Calculated properties

## AlGa5P5As (Cm), at 1 GPa
HSE06@PBE results
theoretical VBM–CBM gap: 1.2 eV

## Al2YLaO6 (I-42m)
DFT (PBE) results
theoretical VBM–CBM gap: 3.6 eV

## Ga2S3, 2D sheet
HSE06@PBE results
theoretical VBM–CBM gap: 1.2 eV

## Pb3Sr (Pm-3m)
DFT-LDA results
theoretical VBM–CBM gap: 0.0 eV
measured: band gap = 0 eV (a metal, no gap)